First-principles data

formula; symmetry; system; functional; remark; result; measured
SiGe4C3; I-42m; +3% biaxial strain in the (100) plane; PET-MAD-S 1.6 (machine-learned potential); -; volume per atom 14.6 A^3/atom; -
barium bismuth bromide (Ba2BiBr); R-3m; -; PET-OMAD-S (machine-learned potential); -; min. optical phonon freq. at Γ (imag. as negative) 61.58 1/cm; -
CsAlSe2; Immm; at 8 GPa; DFT (LDA); -; "strong-absorption onset (α = 10 μm⁻¹) 3.316 eV; reflectance R at λ = 589 nm 22.14 %; index of refraction at 589 nm 2.778; extinction coefficient at 589 nm 0.000; index of refraction at 193 nm 2.443; extinction coefficient at 193 nm 2.266"; -
KNp2Se6; Immm; -; DFT-HSE06; -; maximum local spin moment 2.987 μ_B; -
calcium silver germanide (CaAg6Ge2); P4/mmm; on the lattice of CaAg6Sn2; DFT-HSE06; -; "elastic constant C33 64.40 GPa; elastic constant C44 22.71 GPa; Voigt-Reuss-Hill Poisson ratio ν_VRH 0.304; polycrystalline longitudinal sound velocity 2.974 km/s; shear sound speed (polycrystalline) 1.578 km/s; elastic Debye temperature θD 187.9 K"; -
HfPdAu intermetallic; I4mm; -; DFT-HSE06; -; min. optical phonon freq. at Γ (imag. as negative) 121.1 1/cm; -
SrAu3Ga; I4mm; -; MACE-MPA-0 (machine-learned potential); without LO-TO splitting; ω_max(Γ) 186 1/cm; -
Sc4ZrFe5 intermetallic; P4/mmm; at 6 GPa; DFT-r2SCAN; -; B0 116 GPa; -
Sc2Ag2Cu2MgIn; P-4m2; -; DFT-r2SCAN; -; "DOS within ~0.2 eV of EF 0.514 states/eV per atom; Hill shear modulus 37.40 GPa; E_VRH 98.78 GPa; elastic constant C11 155.4 GPa; elastic constant C12 41.81 GPa; elastic constant C13 79.26 GPa"; -
RuCu3Al4; P4/mmm; -; MACE-MPA-0 (machine-learned potential); without LO-TO splitting; ω_max(Γ) 347 1/cm; -
MnRu4Pb3 intermetallic; I4/mmm; -0.8% biaxial strain in the (001) plane; DFT-HSE06; -; magnetic moment 0.00 μB per atom; -
Ba2SrScTi2O9; P-3m1; -; DFT-HSE06; -; calculated Eg 0.00 eV; -
yttrium copper silicide (YCuSi); P4/nmm; -; PET-OMat-S (machine-learned potential); -; volume per atom 18.4 A^3/atom; YCuSi (P63/mmc): volume = 18.49 Å³/atom (diffraction)
Sc4Ir3 intermetallic; R-3m; -; SevenNet-0 (machine-learned potential); -; volume per atom 19.2 A^3/atom; -
YPd2Zn intermetallic; R-3m; -; DFT-PBEsol; -; heat of formation -0.73 eV atom⁻¹; -
LuCuO3; Pbcm; -; DFT-HSE06; -; "calculated Eg^dir 2.615 eV; 50th-percentile optical transition energy 4.871 eV"; -
HfS2O6; P-3m1; -; rev-vdW-DF2; -; "directional harmonic mean hole mass ⟨1/mh*⟩⁻¹ 1.792 mₑ; 50th-percentile optical transition energy 8.129 eV"; -
Ta2Ti5 intermetallic; C2/m; -; DFT-PBEsol; -; DOS within ~0.2 eV of EF 1.952 states/eV per atom; -
tin tungsten molybdenum telluride (Sn2WMoTe8); P3m1; -; DFT-r2SCAN; -; calculated Eg 0.00 eV; -
cadmium tin oxide (CdSn5O6); -; 2D sheet; DFT-HSE06; doubtful: this k-mesh is coarse for a metal; EA 3.02 eV; -
TiMoNiRu5 intermetallic; Pmm2; -; DFT-r2SCAN; -; "volumetric mass density 10.72 g cm⁻³; ⟨dNN⟩ 2.661 Å; lattice parameter a 3.784 Å; b-axis length 3.797 Å; unit cell dimension c 7.631 Å; average Ru-site bond length (12 nearest neighbors) 2.690 Å"; -
Re3Ru intermetallic; Imm2; -; DFT-PBEsol; -; "DOS within ~0.2 eV of EF 0.707 states/eV per atom; average Fermi velocity 5.029 10⁵ m/s"; -
barium gallium oxide (BaGaO3); Pm-3m; -; DFT-PBEsol; without LO-TO splitting; ω_max(Γ) 510 1/cm; -
MnCo2Sn intermetallic; I4/mmm; -; DFT-PBEsol; not the ground state; volume per atom 12.8 A^3/atom; MnCo2Sn (Fm-3m): volume = 13.57 Å³/atom (diffraction)